Simulation summary

r²SCAN gives Ca3IrO6 [No. 167] a volume of 13.4 Å³/atom. r²SCAN gives Li3Ta2S4Cl [No. 166] a density of 5.79 g/cm³, an energy above competing phases of 11 meV/atom and a cohesive energy of 4.94 eV/atom. GGA-PBE predicts that Rb2AcUSe4 [No. 166] has a net moment of 0.38 μB/atom. GGA-PBE predicts that GeS2 [No. 164] has a volume of 23.9 Å³/atom. Measurements on GeS2 (I-42d) find a volume of 22.88 Å³/atom (diffraction). r²SCAN gives CeTl [P4/mmm] a volume of 29.7 Å³/atom. r²SCAN predicts that PrMg2PdGe [No. 139] has a volume of 20.9 Å³/atom. HSE predicts that NaBaSb [No. 216] has a calculated least direct gap of 2.17 eV. r2SCAN+U predicts that Rb3Fe2O6 [No. 1] has a density of 3.84 g/cm³. r2SCAN+U gives LiCr3O6 [R3] an energy of formation of -2.15 eV/atom. r2SCAN+U, with Eu²⁺ and U = 5 eV gives PbEu3Te4 [No. 47] a position of the lowest empty 4f level by r2SCAN+U of 9.5 eV and a position of the highest filled 4f level by r2SCAN+U of -0.8 eV. r²SCAN gives Ca3C3S [No. 8] an energy of formation of -0.82 eV/atom. PBE0 gives tetragonal CsAuBr3 an energy of formation of -0.99 eV/atom. HSE gives AgHgAsS3 [Cc] a calculated least direct gap of 2.24 eV. As measured, it has an optical gap of 1.9 eV (at an unstated temperature). r2SCAN+rVV10 gives CsBaCl3 [No. 140] an energy of formation of -2.67 eV/atom. r2SCAN+rVV10 gives CuBe3S4 [P-4m2] an energy of formation of -0.96 eV/atom. GGA-PBE predicts that BaMg2P2 [No. 164] has a density of 3.26 g/cm³ and a cohesive energy of 3.34 eV/atom. HSE gives TlDyTe4 [No. 125] (remark: 4f levels left out) a calculated least direct gap of 1.60 eV. r²SCAN predicts that K3Ru4P4 [No. 139] has a bulk modulus of 27 GPa. PBE+U gives MnF3 [C2/c] a density of 3.34 g/cm³. Experiment gives MnF3 (C2/c) a density of 3.701 g/cm³ (monoclinic, VF3 type, powder, 291 K, X-ray diffraction). r²SCAN gives SrNb4O6 [P4/mmm] an energy of formation of -2.64 eV/atom. r2SCANh predicts that CdAs2O6 [No. 162] has an energy of formation of -1.41 eV/atom. GGA-PBE gives calcite-type NiCO3 an energy of formation of -1.10 eV/atom. In experiments on it, the formation enthalpy is -689.1 kJ/mol (single crystal, 298 K). r2SCANh gives LiMg2AlSe4 [No. 31] an energy of formation of -1.41 eV/atom. r2SCAN+rVV10 gives PtTh2NCl [P-3m1] a calculated band gap of 0.00 eV.